First-principles data

AlB3P4 in P-43m, cubic
functional: DFT-PBEsol
remark: doubtful
ε(0): 10.4

CaGeN2 in I-42d, Sb substituting for Ge, 1 in 8
functional: DFT-PBEsol
net μ_spin per cell: 0.926 μ_B
maximum spin magnetic moment on a single atom: 0.117 μ_B

cubic GaP(110) surface, 13.5 Å film
functional: PBE0@PBE
VBM depth below vacuum: 6.08 eV
lab value: ionisation energy 6.01 eV ((110) face)

PtPdSe2S2 in Pc, monoclinic
functional: HSE06@PBE
theoretical min. direct gap: 1.540 eV

rock-salt CdS
functional: DFT-PBEsol
unit cell dimension a: 5.405 Å
lab value: a = 5.464 Å (powder)

B3 AlAs(110) surface, 6.1 Å film
functional: DFT-PBEsol
VBM depth below vacuum: 5.39 eV
lab value: AlAs (F-43m): ionisation energy 6 eV

NaAgO in I4/mmm, (110) surface, 13.2 Å film
functional: PBE+D3
remark: doubtful: it includes the strain energy of another functional's geometry
surface energy per unit area: 0.59 J/m²

TiWC in P3m1, (11-20) surface, 4.5 Å film
functional: DFT-PBE
surface energy per unit area: 3.17 J/m²

MgHgZn3S5 in Cm, monoclinic
functional: HSE06@PBE
theoretical max. energy gap near EF: 1.997 eV
theoretical highest occupied to lowest unoccupied eigenvalue gap: 1.997 eV

ScTaO4 in Cmmm, orthorhombic, neutral scandium vacancy, 24-atom cell, from the pure elements
functional: DFT-PBEsol
remark: doubtful: it includes the strain energy of another functional's geometry
E_form: 14.21 eV

anatase HfO2(001) surface, 5.2 Å film
functional: DFT-PBEsol
EA: 2.08 eV
lab value: HfO2 (phase not stated): electron affinity 2.7 eV

CdNiO2(11-20) surface in P3m1, trigonal, 8.1 Å film
functional: DFT (LDA)
work function φ: 4.88 eV